At the r2SCAN+rVV10 shifted to the HSE06 gap level, C15H17BrO3S (P-1) shows a n(589 nm) at 32° from the b axis of 1.60, a real part of the refractive index at 589 nm with the electric field 48° off the a axis of 1.81 and a principal index of refraction at λ = 589 nm with vibration direction 32° from c of 1.95. At the r2SCAN+U level, gamagarite (Ba2FeV2O8(OH)) shows a main component V_zz of the EFG tensor at Fe of 4.39 ×10²¹ V/m², a η of the EFG at Fe of 0.31, a main component V_zz of the EFG tensor at H of 3.32 ×10²¹ V/m², a η of the EFG at H of 0.03, an abs(C_Q) for H of 0.230 MHz and a highest NQR transition frequency for H of 0.174 MHz. At the r2SCAN+rVV10 level, C32H36FeN4 (P-1) shows a magnetic moment per atom of 0.03 μ_B/atom. At the HSE06 level, TbCuB5O10 (Ibam) (remark: 4f moments left out) shows a size of the largest magnetic moment inside any copper atomic sphere of 0.77 Bohr magnetons. According to r2SCAN, Ir1 Ni3 Zn4 (Pmmm) has an optical reflectivity R at 450 nm of 49 %, an optical reflectivity R at 550 nm of 60 %, an optical reflectivity R at 633 nm of 61 % and an optical reflectivity R at 650 nm of 61 %. According to r2SCAN, TiRuGa (I4mm) has a real permittivity ε′ at 633 nm of 15 and an Im(ε) at 633 nm of 19. According to r2SCAN, BaGaB4O8(OH)·H2O (P-1) has a V/N of 10.8 Å3/atom. Experiment gives it a volume of 10.69 Å³/atom (293 K, diffraction). According to r2SCAN+rVV10, C15H16AgN3O3S (P-1) has a C11 of 18.9 GPa, a C12 of 6.7 GPa, a C13 of 17.5 GPa, a C22 of 31.9 GPa, a C23 of 9.5 GPa and a C33 of 33.6 GPa. According to r2SCAN, Fe2 P2 U1 (I4/mmm) has an optical reflectivity R at 450 nm of 43 %, an optical reflectivity R at 550 nm of 50 %, an optical reflectivity R at 633 nm of 53 % and an optical reflectivity R at 650 nm of 54 %. According to r2SCAN+U, Ga1 Mn2 O6 Zn1 (P1) has an abs(C_Q) for Ga of 17.7 MHz and a highest NQR transition frequency for Ga of 8.90 MHz. At the r2SCAN level, Ho2 Ni1 Sn6 (Cmmm) shows a C11 of 141 GPa, a C12 of 37.2 GPa, a C13 of 59.7 GPa, a C22 of 112 GPa, a C23 of 37.1 GPa and a C33 of 125 GPa. According to r2SCAN, Ag1 La2 Y1 (P4mm) has a ρλ product along the least favorable axis of 135 ×10⁻¹⁶ Ω m².